DFT results

intermetallic MgZr₂Ti in P4/mmm was studied in MACE-MPA-0 (machine-learned potential), where its V/N equals 21.5 Å³ per atom.

Within HSE06 hybrid DFT, GeMn₆Nb₄Si in P3̄m1 (remark: doubtful) is found to have a V/N of 16.0 Å³ per atom.

Within rev-vdW-DF2, Hf3S5Se in Cm is found to have a V/N of 22.5 Å³ per atom.

Sn4CdHg3Se8 in R3m was studied in r²SCAN+D3(BJ), where its V/N equals 30.1 Å³ per atom.

Within DFT (PBEsol), SnPb5S3Te3 in Cm is found to have a V/N of 29.3 Å³ per atom.

Na2CdSiSeS3 in Cm was studied in AM05, where its V/N equals 21.6 Å³ per atom.

Within BEEF-vdW, Hf₄TiVN₄ (hafnium titanium vanadium nitride) in Cm is found to have a V/N of 12.9 Å³ per atom.

Within PET-OMat-S (machine-learned potential), LiCd₂ScTe₄ (lithium cadmium scandium telluride) in Fmm2 is found to have a V/N of 35.2 Å³ per atom.

Within r2SCAN meta-GGA, InNiGe (indium nickel germanide) in F4̄3m is found to have a V/N of 17.4 Å³ per atom.

AsCl₆Li₂Rb in R3̄ was studied in HSE06 hybrid DFT, where its V/N equals 27.8 Å³ per atom.

intermetallic TiAu₂Cu in P4/mmm was studied in PET-OMat-S (machine-learned potential), where its V/N equals 16.1 Å³ per atom.

NbTeSeI2 in C2/m was studied in HSE06+D3, where its V/N equals 32.0 Å³ per atom.

intermetallic Y₂ScZn in P4mm was studied in r2SCAN meta-GGA, where its V/N equals 26.0 Å³ per atom.

AsIrTe in Pca2₁ was studied in DFT (PBEsol), where its V/N equals 19.6 Å³ per atom.

As₄BrCa₈ClI₂ in P2/m was studied in r2SCAN meta-GGA, where its V/N equals 29.3 Å³ per atom.

Measurements on HfN (Fm-3m) find a volume of 11.53 Å³/atom (diffraction). hafnium(III) nitride (HfN) in P6₃/mmc was studied in r2SCAN meta-GGA, where its V/N equals 11.5 Å³ per atom.

intermetallic NaCaNi₄In₄ in P1̄ was studied in r²SCAN+rVV10, where its V/N equals 19.6 Å³ per atom.

When Sn (I4/mmm) is measured, the volume is 29.51 Å³/atom (diffraction). Within r2SCAN meta-GGA, bct elemental tin in I4/mmm is found to have a V/N of 27.2 Å³ per atom.

Within HSE06 hybrid DFT, La₂Lu₂SSeTe₂ in P2/m is found to have a V/N of 27.3 Å³ per atom.

ZrNiSi (zirconium nickel silicide) in I4/mmm was studied in DFT (PBEsol), where its V/N equals 14.8 Å³ per atom.

In the lab, PrRuSi2 (P21/m) shows a volume of 18.32 Å³/atom (diffraction). Within SevenNet-0 (machine-learned potential), PrRuSi2 in P21/m is found to have a V/N of 18.8 Å³ per atom.

intermetallic Ca₈Cu₃Ni in Pm was studied in r2SCAN meta-GGA, where its V/N equals 30.2 Å³ per atom.

Within PET-MAD-S 1.6 (machine-learned potential), intermetallic Au₃Cu₅ in Cmmm is found to have a V/N of 13.9 Å³ per atom.

Within r2SCAN meta-GGA, Fe2Co3Ni2 in C2/m is found to have a V/N of 11.0 Å³ per atom.